Simulation summary

As2MnY (P4/nmm, No. 129)
functional: RPBE
net magnetization: 0.49 μB/atom

HfSe4Ta (P2/m, No. 10), sheet, 1L nanosheet
functional: DFT-LDA
density of states within about 0.2 eV of the Fermi energy: 0.375 states/eV per atom

IrRhPt6 (P-6m2), neutral Pt vacancy (site 1 of 2), 24-atom cell, from the pure elements
functional: r2SCAN meta-GGA
remark: doubtful: the cells may differ in a second way, such as a distortion that only some of them made, so their differences needn't come from the stated change
formation energy E_f: 0.42 eV

ordered In0.6Al0.4P (Imm2, No. 44)
functional: DFT (PBE)
calculated density: 3.828 g/cc
mean distance to the closest neighbouring atom: 2.450 angstrom
unit cell dimension a: 4.077 angstrom
cell parameter along the b axis: 20.44 angstrom
c-axis length: 5.760 angstrom
average distance from P to its 4 nearest neighbors: 2.501 angstrom

BiSbTe3, sheet
functional: DFT (PBE)
conduction band minimum below the vacuum level: 4.47 eV

AgTi2 (I4/mmm, No. 139), (110) surface plane, slab thickness = 16.1 Å
functional: r2SCAN meta-GGA
WF: 3.81 eV

ZrTiO4 (P2/c), (010) surface, 11.0 Å film
functional: HSE06 hybrid DFT
computed lowest direct bandgap: 4.372 eV
experiment: bulk ZrTiO4 (alloy, Pbcn): band gap 3.65 eV (diffuse reflectance at room temperature)

Al2As3In2P (Cm, No. 8), (010) surface plane, slab thickness = 4.1 Å
functional: PBE0@PBE
computed bandgap: 3.10 eV

beta-NOTa (P21/c, No. 14), (001) surface plane, slab thickness = 7.7 Å
functional: r2SCAN meta-GGA
conduction band minimum below the vacuum level: 4.86 eV

Sb2SeTe2 (R-3m, No. 166)
functional: PBE+D4
atomic volume: 29.9 Å3/atom

L10 NiPt
functional: AM05
computed bandgap: 0.00 eV
experiment: Pt0.5Ni0.5 (alloy, disordered fcc, Fm-3m): band gap 0 eV (a metal, no gap)

rock-salt lead monoselenide (Fm-3m, No. 225)
functional: DFT-LDA
heat of formation: -0.53 eV per atom
experiment: formation enthalpy -25.1 kcal/mol (298 K, hot-zone calorimetry)

clinoenstatite-type magnesium metagermanate
functional: MACE-MPA-0 (machine-learned potential)
atomic volume: 11.3 Å3/atom
experiment: volume 10.88 Å³/atom (293 K, diffraction)

KNa2SbS4 (I-42m), (001) surface, 7.8 Å film
functional: PET-OMat-S (machine-learned potential)
surface energy σ: 0.14 J/m^2

carborundum (C2/m, No. 12)
functional: r2SCAN+D3(BJ)
computed bandgap: 0.53 eV
experiment: SiC (α (hexagonal), P63mc): band gap 2.9 eV

NiAs-type CuSn, (10-10) surface plane, slab thickness = 14.2 Å
functional: r2SCAN meta-GGA
WF: 4.42 eV

Zr3Cu2Zn (Fd-3m), neutral Zn-on-Zr antisite, 24-atom cell
functional: DFT (PBEsol)
avg. 1NN radial relaxation around the defect (+ outward, − inward): -0.039 angstrom
maximum atomic displacement in the host lattice: 0.083 angstrom

α-tin(II) oxide, sheet, 1L nanosheet
functional: r2SCAN+D3(BJ)
cleavage energy E_cl: 0.47 J/m^2

Hf5Mo2N8W (Pm, No. 6)
functional: r2SCAN meta-GGA
atomic volume: 11.2 Å3/atom

TeSe (P4/mmm)
functional: WC
atomic volume: 26.7 Å3/atom

Ge2Si3C3Sn2 (P3m1), neutral Si-on-Ge antisite (3-fold site), 30-atom cell, from the pure elements
functional: DFT (PBE)
formation energy E_f: -0.19 eV

AgTaW3 (Cm, No. 8), (010) surface plane, slab thickness = 4.6 Å
functional: r2SCAN meta-GGA
computed bandgap: 0.00 eV

AsPS3 (P21/c, No. 14)
functional: r2SCAN+D4
remark: doubtful: it includes the strain energy of another functional's geometry
heat of formation: -0.24 eV per atom

PbSe2SnTe, neutral selenium-on-tellurium antisite in a sheet, supercell of 35 atoms
functional: DFT (PBE)
out-of-plane distance between the outermost atoms: 7.696 angstrom
avg. 1NN radial relaxation around the defect (+ outward, − inward): -0.073 angstrom
maximum atomic displacement in the host lattice: 0.074 angstrom

platinum(IV) selenide, indium atom occupying a platinum lattice site in a sheet, x_In = 8.33%
functional: DFT (PBEsol)
WF: 5.65 eV

CaF2-type cobalt disilicide, (111) surface plane, slab thickness = 9.2 Å
functional: r2SCAN+rVV10
remark: doubtful: it includes the strain energy of another functional's geometry
surface energy σ: 1.98 J/m^2

Cl3Hf2IP4Zr2, sheet
functional: r2SCAN meta-GGA
remark: doubtful: it includes the strain energy of another functional's geometry
mixing energy relative to isostructural HfZrP2Cl2 and HfZrP2I2 sheets: 1.514 meV atom⁻¹

NbSe2Te2W (P3m1, No. 156), chlorine atom occupying a tellurium lattice site (site 1 of 4), sublattice concentration 1/12
functional: PBE+D3(BJ)
energy of substitution: -0.03 eV

ordered GaAs0.8Sb0.2 (Imm2, No. 44), (100) surface plane, slab thickness = 4.1 Å
functional: DFT (PBE)
conduction band minimum below the vacuum level: 3.58 eV

CoCu (P-6m2, No. 187)
functional: MACE-MPA-0 (machine-learned potential)
remark: without LO-TO splitting
highest-frequency Γ mode without LO–TO splitting: 245 cm^-1

L11 PdPt, copper atom occupying a platinum lattice site, sublattice concentration 1/16
functional: r2SCAN meta-GGA
remark: doubtful
density of states within about 0.4 eV of the Fermi energy: 1.479 states/eV per atom

CMoNTa (P3m1, No. 156), oxygen atom occupying a nitrogen lattice site (next to 6 Mo), x_O = 12.5%
functional: DFT (PBE)
unit cell dimension a: 2.951 angstrom
c-axis length: 11.52 angstrom
average of the 6 shortest interatomic distances from the doping site: 2.292 angstrom
lattice volume change on a per-atom basis: 0.505 %